Simulation summary

* MgZn₄SeTe₄ (100) surface in Imm2, No. 44, film 4.4 angstroms in thickness: DFT-PBE γ_surf 0.20 J/m^2
* monoclinic dicopper tin trisulfide (010) surface, film 17.2 angstroms in thickness: PBE+D3 valence band maximum below the vacuum level 4.93 eV [expt.: Cu2SnS3 (Cc): ionisation energy = 5.18 eV (powder, photoemission yield spectroscopy)]
* Al2InB3N6 in P31m: DFT (LDA) (remark: doubtful: the cell and its end members may not have kept one structure) E_mix (ref. AlBN₂ and InBN₂, both P3m1) 9.509 meV per atom
* Pt in Fm-3m, neutral H interstitial, 27-atom cell: DFT-PBE (remark: doubtful) average DOS within approximately ±0.4 eV of the Fermi level 1.471 states/eV per atom
* HfSn₂Se₆ in C2/m, No. 12, nanosheet, thickness 1 layer: PET-OMat-S+D3(BJ) (machine-learned potential) cleavage energy Ecl 0.36 J/m^2
* Y2ZnS4 in Fd-3m: PET-OMat-S+D3(BJ) (machine-learned potential) shear modulus (VRH average) 27.62 GPa, VRH Young's modulus 73.36 GPa, C11 101.0 GPa, C12 56.23 GPa, C44 31.80 GPa, polycrystalline Poisson's ratio ν (Hill average) 0.328
* B27 titanium monosilicide (010) surface, film 3.6 angstroms in thickness: DFT (LDA) E_vac − EF 4.48 eV
* rock salt cesium fluoride (110) surface in Fm3̄m, No. 225, film 8.5 angstroms in thickness: PBE+D3 valence band maximum below the vacuum level 4.55 eV
* Pt₅S₂Se₈ in C2/m, No. 12: MACE-MPA-0 (machine-learned potential) (remark: doubtful: it includes the strain energy of another functional's geometry) formation energy -0.33 eV per atom
* FeCoNi (100) surface in C2/m, No. 12, film 5.9 angstroms in thickness: DFT (LDA) E_vac − EF 5.43 eV
* BaHfSbBi (112̄0) surface in R3m, No. 160, film 6.6 angstroms in thickness: optB88-vdW E_vac − EF 3.58 eV
* SnGeSeTe in Cm, No. 8: PET-OMat-S (machine-learned potential) (remark: doubtful: the cell is unstable against strain in DFT) compression modulus 29 GPa
* Cu₂InAlO₄ in P3̄m1, No. 164: HSE06+D4 calculated band gap 1.96 eV
* LuNi2B2C in I4/mmm, Cu substituting for Ni, 25% Cu: DFT-PBEsol (remark: doubtful: the average over energy may be far from the value at the Fermi level itself, and can even change the other way) average DOS within approximately ±0.4 eV of the Fermi level 0.443 states/eV per atom
* In₂BN₃ in Cmc2₁, No. 36: DFT-PBEsol formation energy -0.28 eV per atom
* InGa₂Al₂Sb₅ in Cm, No. 8: DFT (r2SCAN) (remark: doubtful: it includes the strain energy of another functional's geometry) formation energy -0.23 eV per atom
* hexagonal diamond silicon (101̄0) surface, d_slab = 9.9 Å, hydrogen termination: HSE06@PBE valence band maximum below the vacuum level 4.91 eV
* KH in Fm-3m, (110) surface, 7.9 Å film: PET-OMat-S (machine-learned potential) γ_surf 0.27 J/m^2
* TiCoSi in Pnma: SevenNet-l3i5 (machine-learned potential) volume 12.9 Å³ per atom
* TiTa₂Si₆ (001) surface in C222, No. 21, film 19.7 angstroms in thickness: DFT-PBEsol E_vac − EF 4.19 eV
* Pd3Ni in C2/c: MACE-MPA-0 (machine-learned potential) (remark: without LO-TO splitting) top zone-centre optical mode 228 1/cm
* dhcp elemental silver (0001) surface, film 11.7 angstroms in thickness: DFT-PBE E_vac − EF 4.43 eV [expt.: Ag (Fm-3m): work function = 4.6 eV (electrode layer, UPS)]
* beta-magnesium dichloride, substitutional sulfur on the chlorine site, +1% biaxial strain in the (0001) plane, 1/36 doping: HSE06@PBE calculated widest gap in the density of states around EF 3.817 eV, calculated occupied-unoccupied gap 2.072 eV, total spin moment ms of the cell 1 μ_B, highest spin magnetic moment among all atomic sites 0.417 μ_B [expt.: undoped MgCl2 (R-3m): band gap = 9.2 eV]
* Pd₂GeSi (010) surface in P2₁/m, No. 11, film 5.2 angstroms in thickness: DFT-PBEsol average nearest-neighbor distance 2.401 Å, extent of the slab's atomic coordinates along the surface normal 3.397 Å, minimum nearest-neighbour distance 2.365 Å
* orthorhombic nickel germanide: DFT-PBE average DOS within approximately ±0.4 eV of the Fermi level 0.307 states/eV per atom
* stishovite (SiO2) in P42/mnm, (110) surface, 11.9 Å film: HSE06@PBE conduction band minimum below the vacuum level 3.25 eV [expt.: SiO2 (amorphous): electron affinity = 0.9 eV (300 K, approximate)]
* Mg₅Se₂Te₃ in C2/m, No. 12, substitutional manganese on the magnesium site (site 3 of 3), 1-in-15 replacement: hybrid DFT (HSE06) calculated widest gap in the density of states around EF 1.096 eV, calculated occupied-unoccupied gap 1.096 eV, total spin moment ms of the cell 5 μ_B, highest spin magnetic moment among all atomic sites 4.493 μ_B
* MnFeP₂ in Pmn2₁, No. 31: PET-OMat-S (machine-learned potential) shear modulus (VRH average) 118.6 GPa, VRH Young's modulus 290.9 GPa
* BiSbSTe₂ in C2/m, No. 12, nanosheet, thickness 1 layer: DFT (LDA) calculated band gap 0.80 eV
* RbLaCl4 in R-3m: PET-OMAD-S (machine-learned potential) shear modulus (VRH average) 18.55 GPa, VRH Young's modulus 48.22 GPa, C11 82.93 GPa, C12 47.03 GPa, C13 27.03 GPa, C33 37.47 GPa
* TaS₂ (tantalum(IV) sulfide) in R3̄m, No. 166, nanosheet, thickness 1 layer: LDA+SOC E_vac − EF 5.32 eV [expt.: TaS2 (P63/mmc): work function = 5.6 eV]
* PbSiGe₂ (100) surface in Pmn2₁, No. 31, film 6.3 angstroms in thickness: DFT-PBE γ_surf 0.54 J/m^2